DFT results

Within WC, CoAl (#10) is found to have an average DOS within approximately ±0.2 eV of the Fermi level of 0.690 states/eV per atom, a spin polarization near EF of -19.39 % and a maximum atom-resolved spin moment of 0.720 μB.
Within GGA-PBE, ScPb2NbO6 (#38) ((100) plane strained biaxially by +2%) is found to have a longest Pb bond length in the first coordination shell of 2.454 Å and a lattice strain perpendicular to the (100) planes of -1.323 %.
Within GGA-PBE, ScCuOTe (#25) is found to have an enthalpy of formation of -1.42 eV/atom.
YbMg2Bi2 (#164) ((0001) plane strained biaxially by +2.4%) was studied in GGA-PBE (remark: doubtful), where its strain-induced change in total energy equals 8.314 meV/atom.
Within GGA-PBE, Fe5Ni (#164) is found to have a unit-cell edge length a of 2.530 Å, a lattice constant c of 12.73 Å, a D_calc of 7.953 g cm⁻³ and an average nearest-neighbour interatomic distance of 2.525 Å.
ordered Si0.625Ge0.375 (#215) (-1.5% [110] uniaxial strain) was studied in SevenNet-0 (machine-learned potential), where its average volume per atom equals 21.4 Å³ per atom.
A sheet of TiCrCl6 was studied in GGA-PBE, where its maximum atom-resolved spin moment equals 2.957 μB.
Within GGA-PBEsol, Mo6FeSe8 (#148) is found to have an enthalpy of formation of -0.44 eV/atom.
Within GGA-PBE, a 2D form of WTaTe4 (biaxial in-plane strain ε = -0.75%) is found to have a work function φ of 4.74 eV.
TiTaO4 (#115) was studied in LAK, where its net magnetization equals 0.17 Bohr magnetons per atom.
Within SevenNet-0 (machine-learned potential), Sc5AlN6 (#12) is found to have a lowest zone-centre optic mode frequency (negative when imaginary) of -93.48 cm⁻¹.
ZrSi7C8 (P3m1) was studied in PBE0@PBE, where its calculated E_gap equals 2.42 eV.
Within r²SCAN, PtPdGeSi (#31) (+2% [001] uniaxial strain) is found to have an average DOS within approximately ±0.2 eV of the Fermi level of 0.238 states/eV per atom.
SiO2 (#56) ((100) plane strained biaxially by +1%) was studied in non-SCC DFTB (tight binding), where its strain-induced change in total energy equals 1.661 meV/atom and its average of the two in-plane principal stresses (tension taken as positive) equals 2.043 GPa.
Within WC, Sr3Bi2O8 (#166) is found to have an electron effective mass m* of 0.22 m_0.
Ru2AsSe (Pmm2) (on the lattice of Ru2AsS) was studied in GGA-PBEsol, where its average DOS within approximately ±0.2 eV of the Fermi level equals 0.502 states/eV per atom and its average electron speed at the Fermi level equals 3.839 10⁵ m/s.
A sheet of VS2 (+0.8% biaxial strain in its plane) was studied in r²SCAN (remark: doubtful: a missing or small moment may come from starting with too little spin, or none), where its average DOS within approximately ±0.2 eV of the Fermi level equals 0.799 states/eV per atom, its strain-induced change in total energy equals 1.302 meV/atom and its average in-plane stress σ2D (+ tensile, − compressive) equals 0.905 N/m.
CrB-type CaSi was studied in rSCAN, where its average DOS within approximately ±0.2 eV of the Fermi level equals 0.391 states/eV per atom.
Within GGA-PBEsol, cubic SrTiO3 (#221) (at a pressure of 3 GPa) is found to have an average volume per atom of 11.8 Å³ per atom. Experiment gives SrTiO3 (Pm-3m) at ambient pressure a volume of 11.91 Å³/atom (diffraction).
Cr3In2 (#166) was studied in GGA-PBEsol, where its average DOS within approximately ±0.2 eV of the Fermi level equals 1.060 states/eV per atom.
Within HSE06@PBE, K2PtC2 (#164) is found to have a calculated E_gap of 1.70 eV.
MgLa2O4 (I4/mmm) was studied in GGA-PBE, where its unit-cell edge length a equals 3.923 Å, its lattice constant c equals 12.55 Å, its D_calc equals 6.296 g cm⁻³ and its average nearest-neighbour interatomic distance equals 2.142 Å.
Within GGA-PBE, ZrN (P63/mmc) (-1.5% biaxial strain in the (0001) plane) (remark: doubtful) is found to have an average electron speed at the Fermi level of 4.787 10⁵ m/s.
Within GW (G₀W₀@PBE), TiGe (#216) is found to have a calculated lowest direct bandgap of 0.490 eV.
Within r²SCAN+SOC, ordered Cd0.5Hg0.5Se (#156) (remark: doubtful: it includes the strain energy of another functional's geometry) is found to have an enthalpy of formation of -0.51 eV/atom.
ScAlO3 (#161) was studied in LAK, where its hole effective mass (harmonic mean over directions) equals 1.157 m_0.
ordered Hf0.5Zr0.5N (#187) ((0001) plane strained biaxially by -3%) was studied in PET-OMAD-S (machine-learned potential), where its average volume per atom equals 11.1 Å³ per atom.
Within revPBE, Ti3Sb (#223) (remark: doubtful: it includes the strain energy of another functional's geometry) is found to have an enthalpy of formation of -0.36 eV/atom.
4H-SiC (-1.6% [0001] uniaxial strain) was studied in HSE, where its calculated E_gap equals 3.27 eV. Experiment gives unstrained SiC (4H polytype, P63mc) a band gap of 3.26 eV.
Within GGA-PBE, NaCoZr2F11 (#12) is found to have a maximum atom-resolved spin moment of 2.709 μB.
Within GGA-PBE, Zn7S4Se3 (#160) (R3m-ordered, unlike-pair fraction 29%) is found to have an enthalpy of formation of -0.75 eV/atom.
LaScNb2O8 (#82) (-1.5% [001] uniaxial strain) was studied in GGA-PBEsol, where its calculated lowest direct bandgap equals 3.569 eV.